compound & space group & system & functional & remark & result & experiment \\
\hline
BiFeO$_6$Pb$_2$ & Fm-3m, #225 & - & LDA+U & not the ground state & largest single-site spin moment (m$_{max}$) 3.229 μ_B & - \\
Bi$_2$MnTe$_4$ & R-3m, #166 & -3% biaxial strain in the (0001) plane & rev-vdW-DF2 & - & largest single-site spin moment (m$_{max}$) 4.118 μ_B; strain-induced change in total energy 12.44 meV/atom; mean biaxial stress (tension positive) -2.147 GPa & unstrained Bi2MnTe4 (R-3m): ordered moment 4.04 μB (for Mn, 10 K, neutron powder diffraction) \\
MoVSe4 & P-6m2 & - & rev-vdW-DF2 & - & largest single-site spin moment (m$_{max}$) 0.835 μ_B & - \\
F$_6$K$_2$MoNa & Fm-3m, #225 & - & PW91 & - & largest single-site spin moment (m$_{max}$) 2.514 μ_B & - \\
Ba$_2$FeNbO$_6$ & Fm-3m, #225 & - & r²SCAN & - & largest single-site spin moment (m$_{max}$) 4.120 μ_B & - \\
AgCeCuGe$_2$ & I-4m2, #119 & +1% biaxial strain in the (001) plane & PBEsol & - & largest single-site spin moment (m$_{max}$) 0.721 μ_B & - \\
IrMnO$_7$Sr$_3$ & I4mm, #107 & - & r²SCAN & - & largest single-site spin moment (m$_{max}$) 3.180 μ_B & - \\
LaO$_6$V$_2$Y & P-3m1, #164 & spins ferromagnetic & HSE06 & - & largest single-site spin moment (m$_{max}$) 1.512 μ_B & - \\